First-principles data

1. AlB3N3As (Cm): hybrid DFT (HSE06) (remark: doubtful) theoretical energy gap 0.43 eV
2. La3Cd2 (I4/mmm): HISS N(E) within ~0.4 eV of E_F 0.962 states/eV per atom
3. RbAlPH (P63mc), (0001) biaxial strain, ε = +1.5%: SCAN elastic strain energy 3.539 meV/atom, average in-plane stress (σ_xx + σ_yy)/2 (tensile > 0) 1.578 GPa
4. B19 VPt, ε_[001] = +4.5%, uniaxial: LAK volume per atom 14.8 Å³ per atom; vs expt.: unstrained VPt (P4/mmm): volume 14.08 Å³/atom (diffraction)
5. LiFeCl6 (P-1), on the lattice of LiRuCl6: DFT (r2SCAN) magnetization M 0.00 μ_B/atom
6. Ag3Al5 (P2/m): PET-MAD-S 1.6 (machine-learned potential) VRH shear modulus G 32.09 GPa, VRH Young's modulus 86.58 GPa, Poisson's ratio (Voigt–Reuss–Hill average) 0.349, longitudinal sound speed in the polycrystalline material 4.873 km/s, isotropic aggregate V_S 2.347 km/s, Θ_D (elastic) 309.6 K
7. SrTiSi2O7 (Cmcm): DFT (PBEsol) ε(0) 10.8
8. Ta4Nb (P-1): DFT (PBEsol) N(E) within ~0.4 eV of E_F 1.347 states/eV per atom
9. Ba2ZrGeO6 (Fm-3m): r2SCAN+rVV10 formation energy -3.11 eV atom⁻¹
10. Ba2CdTeO6 (R-3), (0001) biaxial strain, ε = +3.6%: DFT (r2SCAN) (remark: without LO-TO splitting) ω_max(Γ) 674 cm^-1; vs expt.: unstrained Ba2CdTeO6 (Fm-3m): highest zone-centre phonon 745 cm⁻¹ (powder, Raman)
11. Ti2Ag3 (C2/m): AM05+SOC magnetization M 0.45 μ_B/atom
12. AuInBi (P63mc): r2SCAN+rVV10 formation energy -0.06 eV atom⁻¹
13. YCu3Zn2 (Cmmm): DFT (r2SCAN) D_calc 7.435 g/cm3, mean nearest-neighbour (NN) spacing 2.580 Å, length of lattice vector a 5.095 Å, b-axis length 8.720 Å, c 4.125 Å, ⟨d_NN⟩ (Zn site, 8-fold coordination) 2.538 Å
14. HfPtS2Se2 (P-3m1): HSE06+D3(BJ) frequency of the lowest Γ-point optical mode (negative values denote imaginary frequencies) 30.75 cm^-1
15. Ti3VCN3 (R3m): PET-MAD-S 1.6 (machine-learned potential) formation energy -1.62 eV atom⁻¹
16. ZrNbMoRu (F-43m): hybrid DFT (HSE06) volume per atom 16.7 Å³ per atom
17. CaTi2Cu3 (P4/mmm), keeping the CaTi2Ir3 lattice: DFT (PBEsol) N(E) within ~0.2 eV of E_F 0.927 states/eV per atom, DOS spin polarization near E_F 5.06 %, maximum site-projected spin moment 0.387 Bohr magnetons
18. TiNb2Au9 (P-3m1): PBEsol+SOC (remark: doubtful: a missing or small moment may come from starting with too little spin, or none) N(E) within ~0.4 eV of E_F 1.587 states/eV per atom, maximum site-projected spin moment 0.001 Bohr magnetons
19. Ba2CdF6 (Immm): SevenNet-0 (machine-learned potential) volume per atom 18.3 Å³ per atom
20. ScCd2BiO6 (R3): DFT (r2SCAN) formation energy -1.82 eV atom⁻¹
21. Pt8SnGe (C2/m): DFT (r2SCAN) frequency of the lowest Γ-point optical mode (negative values denote imaginary frequencies) 49.06 cm^-1
22. Si3C (P3m1), external pressure of 20 GPa: DFT (r2SCAN) (remark: doubtful: the cell's symmetry or starting geometry may have kept it from a lower structure) resistivity–mean free path product in the basal plane 7.572 10⁻¹⁶ Ω m², ρ × λ parallel to the c axis 9.462 10⁻¹⁶ Ω m²
23. Cd7S4Se3 (Imm2): SOGGA effective mass of electrons 0.08 m0
24. SiGeO4 (P1), (100) biaxial strain, ε = -0.5%: rigid-ion Morse (force field) (remark: doubtful) elastic strain energy 0.307 meV/atom, average in-plane stress (σ_xx + σ_yy)/2 (tensile > 0) -0.722 GPa